La3YAl4O12 (Im-3m) (at 6 GPa) was studied in PBEsol (remark: without LO-TO splitting), where its highest optical phonon frequency at Γ equals 793 cm-1.
SnGe2Pb2 (R3m) was studied in PET-OMAD-S (machine-learned potential) (remark: without LO-TO splitting), where its highest optical phonon frequency at Γ equals 233 cm-1.
Within MACE-MPA-0 (machine-learned potential), L12 La₃In (Pm-3m, No. 221) (+1% biaxial strain in the (110) plane) (remark: without LO-TO splitting) is found to have a highest optical phonon frequency at Γ of 87 cm-1.
Within PBEsol, the Zr-Ti compound ZrTi₂ (P6/mmm, No. 191) (+0.5% biaxial strain in the (0001) plane) (remark: without LO-TO splitting) is found to have a highest optical phonon frequency at Γ of 190 cm-1.
Within r²SCAN, zirconium mononitride (P6₃/mmc, No. 194) (+3% biaxial strain in the (0001) plane, other dimensions held) (remark: without LO-TO splitting) is found to have a highest optical phonon frequency at Γ of 596 cm-1.
the lithium gallium molybdenum oxide LiGaMo₂O₈ (P-1, No. 2) (-1.2% biaxial strain in the (010) plane) was studied in PBEsol (remark: without LO-TO splitting), where its highest optical phonon frequency at Γ equals 977 cm-1.
FeCo3Ni3Ge (P4mm) was studied in PET-OMat-S (machine-learned potential) (remark: without LO-TO splitting), where its highest optical phonon frequency at Γ equals 279 cm-1.
Zr₅CN₄ (R-3m, No. 166) was studied in PET-MAD-S 1.6 (machine-learned potential) (remark: without LO-TO splitting), where its highest optical phonon frequency at Γ equals 554 cm-1.
Within SevenNet-0 (machine-learned potential), ZnHgSeTe (R3m, No. 160) (remark: without LO-TO splitting) is found to have a highest optical phonon frequency at Γ of 168 cm-1.
SnPtS₃Se (P3m1, No. 156) (-0.8% biaxial strain in the (0001) plane) was studied in PBE+D3(BJ) (remark: without LO-TO splitting), where its highest optical phonon frequency at Γ equals 334 cm-1.
Within PBE, barium yttrium tantalate (Fm-3m, No. 225) (+2% uniaxial strain along [110]) (remark: without LO-TO splitting) is found to have a highest optical phonon frequency at Γ of 785 cm-1.
Within PBE, a 2D sheet of cobalt dichloride (+1.2% biaxial strain in its plane) (remark: without LO-TO splitting) is found to have a highest optical phonon frequency at Γ of 236 cm-1.
Within PET-OMat-S (machine-learned potential), barium titanium oxide (Amm2, No. 38) (+3% uniaxial strain along [010], other dimensions held) (remark: without LO-TO splitting) is found to have a highest optical phonon frequency at Γ of 566 cm-1. Experiment gives unstrained BaTiO3 (Amm2) a highest zone-centre phonon of 532 cm⁻¹ (Raman scattering).
Within r²SCAN+D3(BJ), alpha-stannous oxide (+2.4% biaxial strain in the (001) plane) (remark: without LO-TO splitting) is found to have a highest optical phonon frequency at Γ of 435 cm-1.
Within PBE, CsSr₂AsI₂ (P-6m2, No. 187) (remark: without LO-TO splitting) is found to have a highest optical phonon frequency at Γ of 168 cm-1.
the magnesium bismuth chloride Mg₂BiCl (R3m, No. 160) was studied in MACE-MPA-0 (machine-learned potential) (remark: without LO-TO splitting), where its highest optical phonon frequency at Γ equals 249 cm-1.
Within PET-OMat-S (machine-learned potential), D022 tantalum trialuminide (+2% uniaxial strain along [001]) (remark: without LO-TO splitting) is found to have a highest optical phonon frequency at Γ of 349 cm-1.
Within SevenNet-0+D3(BJ) (machine-learned potential), Sb2Te3 (R-3m) (remark: without LO-TO splitting) is found to have a highest optical phonon frequency at Γ of 168 cm-1. In experiments on it, the highest zone-centre phonon is 165 cm⁻¹ (rhombohedral, Raman spectroscopy).
Ag₆PAs (P-6m2, No. 187) was studied in PET-OMAD-S (machine-learned potential) (remark: without LO-TO splitting), where its highest optical phonon frequency at Γ equals 239 cm-1.
the mercury zinc sulfide HgZnS₂ (R3m, No. 160) (+3% biaxial strain in the (0001) plane, other dimensions held) was studied in PET-OMat-S (machine-learned potential) (remark: without LO-TO splitting), where its highest optical phonon frequency at Γ equals 287 cm-1.
Within PBE+D3(BJ), Al₂SeS (P-6m2, No. 187) (-1.6% biaxial strain in the (0001) plane) (remark: without LO-TO splitting) is found to have a highest optical phonon frequency at Γ of 495 cm-1.
the Co-Rh-Ni-Al compound CoRh₂NiAl₄ (I4mm, No. 107) was studied in SevenNet-l3i5 (machine-learned potential) (remark: without LO-TO splitting), where its highest optical phonon frequency at Γ equals 359 cm-1.
B1 sodium bromide (+1.5% biaxial strain in the (001) plane) was studied in PET-OMat-S (machine-learned potential) (remark: without LO-TO splitting), where its highest optical phonon frequency at Γ equals 132 cm-1. In experiments on NaBr (Fm-3m), the highest zone-centre phonon is 135 cm⁻¹ (film, far-infrared transmission).
the Mg-Pd-Co compound Mg₃PdCo₈ (P-4m2, No. 115) was studied in EAM (force field) (remark: without LO-TO splitting), where its highest optical phonon frequency at Γ equals 348 cm-1.
LiSbO₂ (P4mm, No. 99) (-1.6% uniaxial strain along [110]) was studied in rev-vdW-DF2 (remark: without LO-TO splitting), where its highest optical phonon frequency at Γ equals 545 cm-1.
lithium bismuthate (R-3c, No. 167) was studied in revPBE (remark: without LO-TO splitting), where its highest optical phonon frequency at Γ equals 532 cm-1.
Within PBE+D3(BJ), NaBCl₄ (Cmcm, No. 63) (remark: without LO-TO splitting) is found to have a highest optical phonon frequency at Γ of 686 cm-1.
Within PET-OMat-S (machine-learned potential), the Fe-Co-Ni compound Fe₇Co₅Ni₂ (Cmmm, No. 65) (remark: without LO-TO splitting) is found to have a highest optical phonon frequency at Γ of 290 cm-1.
Within PET-OMat-S (machine-learned potential), ZrSiC₂ (P3m1, No. 156) (remark: without LO-TO splitting) is found to have a highest optical phonon frequency at Γ of 793 cm-1.
the Sr-Hg compound SrHg (Pm-3m, No. 221) was studied in PBEsol (remark: without LO-TO splitting), where its highest optical phonon frequency at Γ equals 91 cm-1.
the Ti-Mo-Al compound Ti₃Mo₃Al₄ (Amm2, No. 38) was studied in PET-MAD-S 1.6 (machine-learned potential) (remark: without LO-TO splitting), where its highest optical phonon frequency at Γ equals 515 cm-1.
the yttrium rhodium silicide YRh₂Si₂ (I4/mmm, No. 139) was studied in PET-MAD-S 1.6 (machine-learned potential) (remark: without LO-TO splitting), where its highest optical phonon frequency at Γ equals 434 cm-1.